## AlAu4O2 [#166]
r2SCAN results
density: 14.51 g/cm³
E_hull (compound itself excluded from the hull): 35 meV/atom
crystal binding energy relative to isolated atoms: 4.44 eV/atom
DOS at EF: 0.14 per eV per atom

## Zn4GaAlAs2Se4 [Pmm2]
r2SCAN results
density: 5.00 g/cm³
E_hull (compound itself excluded from the hull): 24 meV/atom
crystal binding energy relative to isolated atoms: 3.07 eV/atom

## NH4C4H4(CH2O2N) [P-1], (001) surface
r2SCAN+rVV10 results
surface energy per unit area: 0.07 J m-2

## brownmillerite-type AlMnCa2O5
r2SCAN+U results
atomic volume: 12.0 Å³ per atom
experiment: volume 11.87 Å³/atom (diffraction)

## AlNi4Ti2Ge [#123]
r2SCAN results
density: 7.19 g/cm³
E_hull (compound itself excluded from the hull): 73 meV/atom
crystal binding energy relative to isolated atoms: 4.99 eV/atom
DOS at EF: 0.79 per eV per atom

## Ta6Ni8Be15 [Fm-3m]
r2SCAN results
ΔEf: -0.43 eV/atom

## Rh2S3 [Pbcn], (100) surface
r2SCAN+rVV10 results
VBM depth below vacuum: 5.28 eV

## Ta3AsS6 [#173]
r2SCAN results
magnetization M: 0.00 μ_B/atom

## H6O13N4 [#4]
r2SCAN+rVV10 results
magnetization M: 0.00 μ_B/atom

## NbHfSc2C2N2 [#65]
r2SCAN results
magnetization M: 0.00 μ_B/atom

## In2HgLi2S5(20-1) slab [#8]
r2SCAN results
remark: may be polar
surface energy per unit area: 0.48 J m-2

## Rh3SrO6 [#12]
r2SCAN results
area-averaged γ of the equilibrium crystal shape (ECS): 1.13 J m-2
surface area fraction of the dominant form on the equilibrium crystal shape: 39 %
flatness of the equilibrium crystal habit: 1.43
particle elongation (Gibbs–Wulff construction): 1
equilibrium morphology sphericity: 0.88
formation energy E_f of 5 nm NPs: -1.282 eV/atom

## V5Rb3O14 [#157]
r2SCAN results
bulk modulus: 42 GPa

## beta-Ga2Se3
DD-r2SCANH with spin-orbit coupling results
smallest vertical gap relative to the band gap Eg, both from DD-r2SCANH: 0.00 eV

## ZnCoP2S6 [P21]
r2SCAN+rVV10 results
magnetization M: 0.00 μ_B/atom

## Cd3Na14Sb4O20 [#1]
a learned potential, on a structure that the potential relaxed and DFT didn't results
MLIP-relaxed volume (no DFT relaxation): 12.07 Å³ per atom
ΔEf with both energy and relaxation from an ML potential instead of DFT: -1.786 eV/atom
machine-learned force field energy above the hull of competing phases (MLFF-optimised geometry, not optimised by DFT): 15 meV/atom

## LiSrGaN2 [C2/m], site: Sr1
r2SCAN+U, at the ground state's structure results
estimated energy of the trivalent cerium 5d state below the bottom of the conduction band: 0.08 eV

## Co2TiScSi2 [#31]
r2SCAN results
elastic shear modulus: 90 GPa
modulus of elasticity in tension: 226 GPa

## Cd2SF2 [#9]
r2SCAN+D4 results
magnetization M: 0.00 μ_B/atom

## Zr6Y2SrN9 [#166]
r2SCAN results
atomic volume: 13.1 Å³ per atom

## WIn14N16(130) slab [#31]
r2SCAN results
surface energy per unit area: 1.39 J m-2

## Ru2TiSi [Fm-3m], (110) surface
r2SCAN results
surface energy per unit area: 2.70 J m-2

## SnMn [#194]
r2SCAN results
bulk modulus: 66 GPa

## La4Te3 [I-43d], (321) surface
r2SCAN+rVV10 results
surface energy per unit area: 0.97 J m-2